Calculated properties

Within PET-OMAD-S (machine-learned potential), IrAsSe (P2₁3) is found to have a volume of 17 Å³/atom.
Within PET-MAD-S 1.6 (machine-learned potential), AlInN₂ (P3m1) is found to have a volume of 13 Å³/atom.
zinc-blende AlP (F-43m) (-0.5% biaxial strain in the (001) plane) was studied in PBEsol, where its volume equals 20 Å³/atom.
L12 trinickel silicide was studied in AM05, where its volume equals 10 Å³/atom.
Within r²SCAN, α-elemental boron is found to have a volume of 7 Å³/atom. In the lab, it shows a volume of 7.32 Å³/atom (diffraction).
Within rVV10, antifluorite sodium monosulfide (Fm3̄m) (-1% equibiaxial strain in (001)) is found to have a volume of 23 Å³/atom. In the lab, unstrained Na2S (Fm-3m) shows a volume of 23.39 Å³/atom (diffraction).
AgIrW₂ (Pmm2) was studied in r²SCAN, where its volume equals 15 Å³/atom.
Within MACE-MPA-0 (machine-learned potential), SiGe (P6̄m2) is found to have a volume of 22 Å³/atom.
Within PET-OMAD-S (machine-learned potential), RbCsH₂ (P4/mmm) is found to have a volume of 29 Å³/atom.
half-Heusler NiScSb was studied in PBEsol+SOC, where its volume equals 18 Å³/atom.
galena (lead monosulfide) (-1.5% equibiaxial strain in (001)) was studied in PET-OMAD-S (machine-learned potential), where its volume equals 25 Å³/atom. As measured, unstrained PbS (Fm-3m) has a volume of 25.86 Å³/atom (120 K, diffraction).
Within PBEsol, RhAg (P3m1) is found to have a volume of 15 Å³/atom.